DFT results

Gd2Ni21C6 [Fm-3m] by PBE+U -> largest spin moment on one atom 6.900 μB
Co3Sn2S2 [R-3m] by PBEsol -> largest spin moment on one atom 0.347 μB [measured: ordered moment = 0.3 μB (rhombohedral shandite, for Co, earlier transport measurements as cited)]
CaMnF4 [I4/mcm] by PBE -> largest spin moment on one atom 4.931 μB
Rb3CrBr6 [I4/mmm] by r²SCAN -> largest spin moment on one atom 3.001 μB
CaCeFe2O6 [R32], at 4 GPa by PBEsol -> largest spin moment on one atom 2.407 μB
BaNi2P2O8 [R-3], +1.5% biaxial strain in the (10-10) plane by r²SCAN -> largest spin moment on one atom 1.690 μB [measured: unstrained BaNi2P2O8 (R-3): ordered moment = 2 μB (for Ni, 4.2 K, neutron diffraction)]
cubic RbMnF3, under biaxial strain of +2% in the (001) plane by PBEsol -> largest spin moment on one atom 4.076 μB, energy relative to the unstrained cell 4.122 meV/atom, mean in-plane stress, positive in tension 2.209 GPa
FeCl3, two-dimensional crystal by PW91 (remark: not the ground state) -> largest spin moment on one atom 3.896 μB
CsKMnF4 [I4mm], at the lattice parameters of RbKMnF4 by HSE06 -> largest spin moment on one atom 4.627 μB
Rb2Ni3SnF12 [R-3m] by PBE+U -> largest spin moment on one atom 1.840 μB
KNi3F7 [Imma] by PBE+U -> largest spin moment on one atom 1.850 μB
Zr6Fe7Ga16 [I4/mmm] by PBE -> largest spin moment on one atom 1.790 μB
VWN2 [R-3m], at the lattice parameters of ZrWN2 by PBEsol (remark: doubtful) -> largest spin moment on one atom 1.405 μB
Co2TeS2O8 [C2/c] by PBE+U -> largest spin moment on one atom 2.730 μB
Ba3ScVO6 [C2/c] by r²SCAN -> largest spin moment on one atom 1.780 μB
VNbO4 [P-421m], at the lattice parameters of TaNbO4 by LAK -> largest spin moment on one atom 1.792 μB